Simulation summary

- CaGe$_4$O$_9$ [C2], -1% biaxial strain parallel to (010): DFT-r2SCAN energy relative to the unstrained structure 2.080 meV atom⁻¹, average in-plane stress (tensile positive) -2.398 GPa
- carbonyl sulfide [R3m]: optB88-vdW (remark: without LO-TO splitting) highest-frequency Γ mode without LO–TO splitting 1947 cm^-1 [observed: COS (R3m): highest zone-centre phonon = 2004 cm⁻¹ (film, 65 K, infrared transmission at normal incidence)]
- NiAs-type scandium monotelluride [P6$_3$/mmc], -0.5% biaxial strain parallel to (10$\bar{1}$0): DFT-PBEsol volume 24.3 Å^3/atom
- LiNbO3-type magnesium titanate [R3c], (0001) biaxial strain, ε$_∥$ = +2%, ε$_⊥$ = 0: DFT-r2SCAN (remark: doubtful) electron effective mass 2.06 m0